We ran DFT (PBEsol) on FeCuCa2O3Se (No. 129) and found that its a is 3.802 Å, its unit-cell edge length c is 15.18 Å, its crystallographic density Dx is 4.941 g/cm³ and its average nearest-neighbor distance is 2.152 Å. Measurements on FeCuCa2O3Se (P4/nmm) find a = 3.86, c = 15.299 Å (powder XRD).
We ran HSE06+D3(BJ) on Bi2S2Se (No. 166) and found that its theoretical Eg (direct) is 1.363 eV.